{"compound": "ordered Hf0.5Ti0.5MoSi2(100)", "space_group": "C2/m", "system": "6.3 Å thick", "method": "r2SCAN meta-GGA", "surface formation energy [J/m²]": 2.27}
{"compound": "alpha-quartz silica(0001)", "space_group": "P3121", "system": "11.0 Å thick", "experiment": "bulk SiO2 (P42/mnm): optical gap 8.75 eV (single crystal, 290 K, optical absorption threshold)", "method": "PW91", "computed min. direct gap [eV]": 3.871}
{"compound": "ordered In0.75Ga0.25N(010)", "space_group": "Cm", "system": "6.9 Å thick", "method": "DFT (PBEsol)", "mean distance to the closest neighbouring atom [Å]": 1.999, "height difference between the highest and lowest nuclei in the film [Å]": 5.625, "smallest interatomic separation [Å]": 1.853}
{"compound": "Sn2GeSe6", "space_group": "C2/m", "system": "2D slab, number of layers: 2", "method": "DFT-LDA", "E_vac − E_CBM [eV]": 5.58}
{"compound": "ordered Ge0.25Si0.75O2", "space_group": "C2", "system": "gallium-for-silicon substitution (Ga(Si)) (site 1 of 2), 1 out of 12", "method": "r2SCAN+D3(BJ)", "remark": "doubtful: it includes the strain energy of another functional's geometry", "substitution energy E_sub [eV]": 6.26}
{"compound": "AlNbAs2Br2", "space_group": "Pm", "method": "PBE+D3(BJ)", "avg. interlayer spacing [Å]": 6.220}
{"compound": "WC-type tantalum nitride(11-20)", "system": "13.2 Å thick", "method": "PET-OMat-S (machine-learned potential)", "surface formation energy [J/m²]": 2.56}
{"compound": "fcc titanium(111)", "system": "4.7 Å thick", "method": "DFT (PBE)", "electronic DOS in a window of about ±0.2 eV centered on the Fermi energy [states/eV per atom]": 2.149}
{"compound": "dipotassium molybdate", "space_group": "Fd-3m", "system": "vanadium-for-molybdenum substitution, dopant: V, 25%", "method": "DFT (PBEsol)", "cell spin magnetic moment [Bohr magnetons]": 1, "highest spin moment of any atom [Bohr magnetons]": 0.211}
{"compound": "Ruddlesden–Popper Ti2Sr3O7", "system": "neutral oxygen vacancy defect (Vac(O)) (site 3 of 3), relative to the pure elements, supercell of 24 atoms", "method": "SevenNet-l3i5 (machine-learned potential)", "defect formation enthalpy ΔHf [eV]": 5.86}
{"compound": "ordered Sb2Se1.5Te1.25S0.25", "system": "2D slab", "method": "DFT-LDA", "mean distance to the closest neighbouring atom [Å]": 2.735, "thickness t measured between outermost atomic centres [Å]": 11.33, "a-axis length [Å]": 4.046, "b [Å]": 11.29, "average distance from Te to its 2 nearest neighbors [Å]": 2.921, "average distance from S to its 2 nearest neighbors [Å]": 2.623}
{"compound": "ordered Mg0.75Zn0.25O", "space_group": "Pmmm", "system": "indium-for-magnesium substitution (In(Mg)) (site 1 of 2), dopant: In, 4.17%", "method": "DFT (PBEsol)", "a-axis length [Å]": 3.018, "b [Å]": 4.253, "c [Å]": 6.023, "average distance from the dopant site to its 6 nearest neighbors [Å]": 2.187, "change in average atomic volume [%]": 2.316}
{"compound": "beta-silicon nitride(0001)", "system": "7.3 Å thick", "method": "vdW-DF-C09", "ionization energy [eV]": 5.79}
{"compound": "Cs2AgInCl6 double perovskite", "space_group": "Fm-3m", "experiment": "a = 10.481 Å (cubic double perovskite (elpasolite), powder XRD)", "method": "DFT (PBEsol)", "a-axis length [Å]": 10.37, "calculated density [g/cm³]": 4.172, "mean distance to the closest neighbouring atom [Å]": 2.770, "average distance from Cs to its 12 nearest neighbors [Å]": 3.668}
{"compound": "InGa2P3", "space_group": "I-4m2", "system": "neutral In vacancy, 30-atom cell", "method": "r2SCAN meta-GGA", "cell spin magnetic moment [Bohr magnetons]": 1.074, "highest spin moment of any atom [Bohr magnetons]": 0.117}
{"compound": "BiScO2Se", "space_group": "Cmcm", "method": "AM05", "remark": "doubtful: it includes the strain energy of another functional's geometry", "E_mix (ref. Bi2O2Se and Sc2O2Se, both I4/mmm) [meV/atom]": 37.70}
{"compound": "ordered GaSe0.5S0.5", "space_group": "P3m1", "system": "2D slab, 1L", "method": "HSE06@PBE", "remark": "doubtful", "E_vac − E_CBM [eV]": 3.62}
{"compound": "HfTiCrN3", "space_group": "I4mm", "method": "DFT-LDA", "net spin moment [μ_B/atom]": 0.36}
{"compound": "ordered W0.5Mo0.5Si2", "space_group": "C2/m", "method": "MACE-MPA-0 (machine-learned potential)", "lowest zone-centre optic mode frequency (negative when imaginary) [cm-1]": 150.0}
{"compound": "ordered Ta0.5Nb1.5VC3(100)", "space_group": "C2/m", "system": "4.6 Å thick", "method": "DFT (PBEsol)", "electronic DOS in a window of about ±0.2 eV centered on the Fermi energy [states/eV per atom]": 0.675}
{"compound": "BiSb5Se3Te6", "space_group": "Cm", "system": "neutral tellurium vacancy defect (Vac(Te)) (site 5 of 6), relative to the pure elements, supercell of 45 atoms", "method": "PBEsol+D3(BJ)", "remark": "doubtful: it includes the strain energy of another functional's geometry", "defect formation enthalpy ΔHf [eV]": 1.96}
{"compound": "InGa3Sb4", "space_group": "R3m", "system": "(11-20) surface, 11.2 Å film", "method": "DFT-LDA", "remark": "doubtful: it includes the strain energy of another functional's geometry", "surface formation energy [J/m²]": 0.58}
{"compound": "Pt2Mo-type Ni2V(001)", "system": "15.0 Å thick", "method": "DFT (PBEsol)", "electronic DOS in a window of about ±0.2 eV centered on the Fermi energy [states/eV per atom]": 1.092}
{"compound": "Ga3As2Sb", "space_group": "P3m1", "method": "MACE-MPA-0 (machine-learned potential)", "average volume per atom [Å^3/atom]": 25.7}
{"compound": "lanthanum lutetium oxide(010)", "space_group": "P21/m", "system": "7.5 Å thick", "method": "HSE06@PBE", "E_vac − E_CBM [eV]": 1.17}
{"compound": "SnSSe", "space_group": "Cm", "experiment": "SnSSe (alloy, P-3m1): band gap 1.59 eV (nanostructure, diffuse reflectance)", "method": "PBE+D3(BJ)", "computed width of the largest electronic gap close to EF [eV]": 0.753, "computed HOMO-LUMO gap [eV]": 0.753}
{"compound": "Nb2Se3", "space_group": "P21/m", "method": "RPBE", "electronic DOS in a window of about ±0.2 eV centered on the Fermi energy [states/eV per atom]": 0.495}
{"compound": "Nb4CN", "space_group": "P21/m", "system": "hafnium-for-niobium substitution (Hf(Nb)) (next to 3 C), dopant: Hf, 6.25%", "method": "r2SCAN meta-GGA", "a-axis length [Å]": 4.950, "b [Å]": 3.129, "c [Å]": 10.85, "average distance from the dopant site to its 3 nearest neighbors [Å]": 2.251, "change in average atomic volume [%]": 0.719}
{"compound": "ordered Ge1.5Si1.5N4", "space_group": "R3", "system": "aluminum-for-silicon substitution (Al(Si)), 1 out of 6", "method": "DFT (PBE)", "a-axis length [Å]": 9.503, "c [Å]": 5.823, "average distance from the dopant site to its 4 nearest neighbors [Å]": 1.890, "change in average atomic volume [%]": 1.548}
{"compound": "Ge2SSe", "space_group": "Pmc21", "system": "sheet, 3 layers", "experiment": "bulk Ge2SSe (alloy, Pnma): smallest direct gap 1.38 eV (polarised absorption and photoreflectance)", "method": "DFT-LDA", "computed min. direct gap [eV]": 1.006}
{"compound": "ordered W0.25Mo0.75O3", "space_group": "Pm", "system": "phosphorus-for-oxygen substitution (P(O)) (site 4 of 12), dopant: P, 8.33%", "method": "rVV10", "remark": "doubtful: the moment doesn't fit the electron count, so bands are partly filled on this k-mesh", "cell spin magnetic moment [Bohr magnetons]": 0.835, "highest spin moment of any atom [Bohr magnetons]": 0.327}
{"compound": "ordered WSe1.75S0.25", "space_group": "R3m", "method": "DFT-LDA", "electron effective mass m* [mₑ]": 0.54}